First-principles data

Crystal & Symmetry & Method & V/N [Å^3/atom] & lab value \\
\hline
ScAlCO & R-3m & DFT (LDA) & 11.3 & volume 11.55 Å³/atom (293 K, diffraction) \\
B1 SrO & - & DFT-PBEsol & 16.8 & volume 17.19 Å³/atom (298 K, diffraction) \\
SmYO2Br2 & Imma, #74 & r2SCAN+D3(BJ) & 20.3 & - \\
Mg2AgSb & Fm-3m & DFT-PBEsol & 20.9 & - \\